DFT-HSE06 gives Ba₂HgMnS₄ [No. 123] a theoretical E_g of 0.00 eV. LDA (VWN) predicts that ordered In₀.₅Ga₀.₅Se [No. 187] has a theoretical E_g of 0.28 eV. HSEsol predicts that LuO₆ScY₂ [No. 146] (R3 order with 100% unlike pairs) has a theoretical E_g of 6.13 eV. DFT-PBE predicts that Ba₃Nb₂O₉Sr [No. 164] has a theoretical E_g of 2.93 eV. GW (G0W0 from PBE) predicts that ZrPtS4 [P2/m] (-3% biaxial strain in the (100) plane) has a theoretical E_g of 1.02 eV. HSE06@PBE gives Ga2AlPAs2 [C2] (+2.25% biaxial strain in the (001) plane) a theoretical E_g of 1.76 eV. PBE+D3(BJ) gives AsGaInP [No. 160] a theoretical E_g of 0.34 eV. revTPSS gives Mg3Al2N4 [C2/c] (+2.4% uniaxial strain along [100]) a theoretical E_g of 2.81 eV. TPSS gives MnP-type nickel monosilicide [No. 62] a theoretical E_g of 0.00 eV. Measurements on it find a band gap of 0 eV (metallic, no gap). DFT-r2SCAN gives ordered Si₀.₂₅Ge₁.₇₅Mo [No. 6] (+4.5% biaxial strain in the (001) plane, other dimensions held) a theoretical E_g of 0.00 eV. DFT (LDA) predicts that Mg₆PSn [No. 38] has a theoretical E_g of 0.00 eV. revTPSS predicts that ordered PdGe₀.₅Si₀.₅ [No. 99] (+0.75% shear strain between [110] and [001]) has a theoretical E_g of 0.00 eV. optB88-vdW gives tin(II) oxide (SnO) [No. 31] a theoretical E_g of 1.39 eV. Experimentally, SnO (P4/nmm) has a band gap of 0.7 eV. B3LYP predicts that wurtzite CdS [P63mc] has a theoretical E_g of 2.40 eV. Experimentally, it has a band gap of 2.42 eV (hexagonal). HSE06@PBE predicts that ordered Mg₀.₅Zn₀.₅O [No. 8] has a theoretical E_g of 3.71 eV. In the lab, Mg0.5Zn0.5O (alloy) shows a band gap of 4.5 eV (film, metastable solid solution). PBE0 predicts that AlN₃Sc₂ [No. 164] (P3m1 order with 33% unlike pairs) has a theoretical E_g of 2.02 eV. HSE06@PBE gives AlAs₃Ga₂ [No. 44] (+1% biaxial strain in the (001) plane) a theoretical E_g of 1.55 eV. DFT-r2SCAN gives HfO₆Pb₂Ru [No. 123] (at 9 GPa) a theoretical E_g of 0.00 eV. PBEsol0 gives zirconium(IV) oxide (ZrO₂) [No. 60] a theoretical E_g of 6.59 eV. In the lab, ZrO2 (P21/c) shows a band gap of 5.5 eV. PBE0 predicts that HfO₇Sr₃Ti [No. 107] has a theoretical E_g of 4.04 eV. DFT-r2SCAN predicts that AsGa₃PSb [No. 44] has a theoretical E_g of 0.69 eV. LAK gives HfNbN2 [R-3m] a theoretical E_g of 0.00 eV. HSE06@PBE gives PbSeSnTe [No. 160] (at 2 GPa) (remark: doubtful: the step to a band edge, which was taken from another method's bands, may not hold here) a theoretical E_g of 0.00 eV. DFT-HSE06 gives Al3P2Sb [P3m1] a theoretical E_g of 0.87 eV. PBE0@PBE gives AlGaO₃ [No. 8] a theoretical E_g of 5.71 eV. When AlGaO3 (alloy, R-3c) is measured, the band gap is 6.45 eV (film, XPS energy-loss onset). r2SCAN+D3(BJ) predicts that K2Te [Fm-3m] has a theoretical E_g of 2.67 eV. HSE06@PBE gives GeO₆Si₂ [No. 5] (+1.5% uniaxial strain along [010]) a theoretical E_g of 6.47 eV. GW (G0W0 from PBEsol) gives alpha-germanium(II) selenide [No. 62] (-3% uniaxial strain along [001]) a theoretical E_g of 0.65 eV. Measurements on unstrained GeSe (Pnma) find a band gap of 1.0 eV (single crystal, optical absorption). DFT-HSE06 gives an isolated sheet of AlGe₂S₅Sb a theoretical E_g of 0.89 eV. rSCAN gives RuMoN2 [P-3m1] a theoretical E_g of 0.00 eV. GW (G0W0 from PBEsol) gives RbCl [Pm-3m] a theoretical E_g of 7.67 eV. When RbCl (rocksalt, Fm-3m) is measured, the band gap is 8.2 eV (80 K, direct, Γ15(3/2)-Γ1 interband threshold, optical absorption). mBJ gives AgCsO [No. 139] (+2% biaxial strain in the (001) plane) a theoretical E_g of 2.50 eV.